Computed values

TaW3O8 (P3m1) by DFT-r2SCAN → volume 11.2 Å³/atom
RaUN$_{3}$ (Pm-3m, #221) by DFT-PBE → volume 16.8 Å³/atom
VCrC$_{2}$ (R-3m, #166) by DFT-r2SCAN → volume 8.9 Å³/atom
MnCr$_{2}$O$_{5}$ (C2/c, #15) by DFT-r2SCAN → volume 9.7 Å³/atom
VMnSi$_{4}$ (P4/mmm, #123), without spin polarization by DFT-r2SCAN → volume 11.9 Å³/atom
AuCu3-type LaPd$_{3}$ by DFT-r2SCAN → volume 18.5 Å³/atom; vs experiment: volume = 18.89 Å³/atom (diffraction)
FeOCl (Pmmn, #59) by r2SCAN+rVV10 → volume 16.1 Å³/atom; vs experiment: volume = 16.47 Å³/atom (diffraction)
KO$_{3}$ (I4/mcm, #140) by DFT-PBEsol → volume 16.5 Å³/atom; vs experiment: volume = 16.35 Å³/atom (diffraction)
GdPd2Cd (Fm-3m) by DFT-r2SCAN → volume 19.4 Å³/atom
Li$_{2}$TlSb (Fm-3m, #225) by DFT-PBE → volume 22.1 Å³/atom
Na$_{4}$Rh$_{9}$Tl$_{2}$Pb$_{5}$ (P6/mmm, #191), without spin polarization by DFT-r2SCAN → volume 19.1 Å³/atom
CuZn$_{3}$AlTe$_{5}$ (C222$_{1}$, #20) by DFT-r2SCAN → volume 28.1 Å³/atom